DFT results

compound & space group & case & theory & result & observed \\
\hline
hexagonal CsLu3O5 & P-6m2 & - & r2SCAN+rVV10 & magnetic moment 0.00 μB per atom & - \\
Li2CdSi & P63/mmc & - & r2SCAN & bulk modulus 45 GPa & - \\
monoclinic Ag2CO3 & - & - & PBE+D3 & calculated energy band gap 0.49 eV & band gap 2.5 eV (monoclinic) \\
Mg2ZnS3 & P-3m1 & - & r2SCAN+rVV10 & theoretical density 3.42 g/cm3; E_coh per atom 3.78 eV/atom & - \\
triclinic Cr4Na3O12 & P1 & - & r2SCAN+U & E_form -1.93 eV/atom & - \\
half-Heusler NiSiTi & - & compare: structure & RPBE & V_0 (RPBE) 14.77 Å^3/atom; RPBE formation energy -0.736 eV/atom & NiSiTi (Pnma): volume 13.19 Å³/atom (diffraction) \\
monoclinic Cu2F7Ti & P2_1 & - & r2SCAN+U & E_form -2.57 eV/atom & - \\
monoclinic Cr3O5 & C2/c & - & r2SCAN & E_form -2.32 eV/atom & - \\
hexagonal Ga2Ir3La & P6/mmm & - & r2SCAN & magnetic moment 0.00 μB per atom & - \\
Lu3Ni2 & C2/m & - & r2SCAN & maximum local magnetic moment 0.04 Bohr magnetons; saturation magnetization 0.03 T; magnitude of the spin polarization at the Fermi level 15 %; lowest energy among non-FM spin configurations, referenced to FM 4 meV per magnetic atom & - \\
monoclinic CrH2MnO4 & P2_1/c & - & r2SCAN+U & theoretical density 4.49 g/cm3 & - \\
CoHF3·H2O & P1 & - & r2SCAN & maximum local magnetic moment 2.57 Bohr magnetons; saturation magnetization 0.00 T; lowest energy among non-FM spin configurations, referenced to FM -43 meV per magnetic atom & - \\
tetragonal CaO4S & I4_1/amd & - & HSE06 & magnetic moment 0.00 μB per atom & - \\
BaZnAsH & P4/nmm & - & PBE & volume per atom 21.6 Å^3/atom & - \\
tetragonal BaCd2Mg2Te5 & P-4m2 & - & PBEsol & magnetic moment 0.00 μB per atom & - \\
tetragonal O7Os2Rb2Sr & I4/mmm & - & r2SCAN & maximum local magnetic moment 1.03 Bohr magnetons; saturation magnetization 0.00 T; lowest energy among non-FM spin configurations, referenced to FM -208 meV per magnetic atom & - \\